Formula; Space group; Case; Method; Remark; Result; experiment
ordered MoS1.5Se0.5; Pmm2; (010) biaxial strain, ε = +1.2%; PBE+D3(BJ); -; "longest center-to-vertex distance in the Mo coordination polyhedron 2.530 Å; (010) out-of-plane strain -0.432 %"; -
Pt3Au5 intermetallic; P4mm; -; PET-OMat-S (machine-learned potential); -; "G_VRH 24.94 GPa; aggregate Young's modulus Y (VRH) 71.33 GPa; elastic stiffness constant C11 220.6 GPa; elastic stiffness constant C12 133.2 GPa; elastic stiffness constant C13 159.2 GPa; elastic stiffness constant C33 189.5 GPa"; -
wurtzite zinc selenide; P63mc; -; DFT (PBEsol); without LO-TO splitting; highest-frequency Γ mode without LO–TO splitting 214 cm-1; ZnSe (zinc blende, F-43m): highest zone-centre phonon = 205 cm⁻¹ (powder, 300 K, Raman scattering)
tungsten trioxide; Im-3; -; DFT (PBE); -; mean atomic volume 14 A^3/atom; WO3 (P21/c): volume = 13.24 Å³/atom (diffraction)